Simulation summary

formula	symmetry	case	measured	method	remark	result
Ge2N2O	Cmc21	-	volume = 13.68 Å³/atom (diffraction)	PET-OMat-S (machine-learned potential)	-	average volume per atom 14.3 Å3/atom
NdSn2Pb	P4/mmm	-	-	PET-OMat-S (machine-learned potential)	-	incompressibility 50 GPa
rhombohedral CdInAlO4	R3m	under biaxial strain of +1.5% in the (0001) plane, other dimensions fixed	-	LDA	doubtful	direction-averaged hole mass mh (harmonic mean) 2.806 m₀
rhombohedral PbSiCSn	R3m	-	-	r²SCAN+rVV10	-	average volume per atom 20.8 Å3/atom
tetragonal WSiGe2	P-4m2	-	-	PBE	-	average volume per atom 22.9 Å3/atom
tetragonal dimolybdenum nitride	-	under biaxial strain of +2.4% in the (001) plane	unstrained Mo2N (I41/amd): volume = 11.76 Å³/atom (diffraction)	PBEsol	-	average volume per atom 12.1 Å3/atom
tetragonal LiYZn6P5	I4mm	-	-	PBE+D3(BJ)	-	unit cell dimension a 3.806 Å; unit-cell parameter c 31.02 Å; density 4.753 g/cm3; mean nearest-neighbour (NN) spacing 2.515 Å; minimum first-shell distance around P 2.353 Å; longest P bond length in the first coordination shell 2.580 Å
SiGeO4	P21/c	+1.5% biaxial strain in the (001) plane	-	PBEsol	-	calculated minimum direct band gap 2.672 eV
tetragonal Co3Cu	P4/mmm	-	-	vdW-DF-cx	-	magnetization M 1.15 μB per atom
orthorhombic GaIn3Sb4	Amm2	-	-	PBEsol	-	Debye temperature derived from elastic moduli 201.7 K
rhombohedral Sc5AlN6	R32	-	-	PET-OMAD-S (machine-learned potential)	without LO-TO splitting	ω_max(Γ) 657 cm-1
Co3Ni3Cd2C2	P4mm	-	-	LDA	-	calculated band gap Eg 0.00 eV
tetragonal Tl3ZnCl5	I4/mcm	-	-	HSE06@PBE	-	calculated band gap Eg 3.96 eV
cubic La2FeAlO6	Fm-3m	at a pressure of 7.5 GPa	-	HSE06	doubtful: the step to a band edge, which was taken from another method's bands, may not hold here	calculated band gap Eg 2.05 eV
rhombohedral Al2CO (aluminum monoxycarbide)	R3m	lattice parameters set to Ga2CO values	-	PBE	-	lowest zone-center optical phonon frequency (negative if imaginary) 180.2 cm-1
monoclinic CoNi3Ge2Si2	Pm	-	-	PBEsol	-	minimum first-shell distance around Ni 2.282 Å; longest Ni bond length in the first coordination shell 2.857 Å
SnSi3O8	C2	-1% biaxial strain in the (001) plane	-	PBE	doubtful	direction-averaged hole mass mh (harmonic mean) 4.375 m₀
rock-salt ZnTe	Fm-3m	-	ZnTe (F-43m): volume = 28.22 Å³/atom (diffraction)	PBEsol	-	average volume per atom 22.6 Å3/atom
rhombohedral ScAl3O6	R3	-	-	PBEsol	-	electron effective mass m* 2.46 m₀
HfSiO4	Ima2	at 3 GPa	-	revTPSS	-	electron effective mass m* 0.65 m₀
trigonal InGaSb2	P3m1	under uniaxial strain of +3% in the [1-100] direction	-	PBE	-	E_strained − E_unstrained 5.291 meV per atom; uniaxial normal stress (compression negative) 1.613 GPa
orthorhombic MgCdHF3	Cmcm	at a pressure of 6 GPa	-	PBE0@PBE	-	calculated minimum direct band gap 7.474 eV
rhombohedral NiO (nickel oxide)	R-3m	under biaxial strain of +3% in the (0001) plane	unstrained NiO (Fm-3m): volume = 9.11 Å³/atom (diffraction)	rigid-ion Morse (force field)	-	average volume per atom 9.6 Å3/atom
fluorite-type cobalt disilicide	-	-	volume = 12.87 Å³/atom (diffraction)	optB88-vdW	-	average volume per atom 12.9 Å3/atom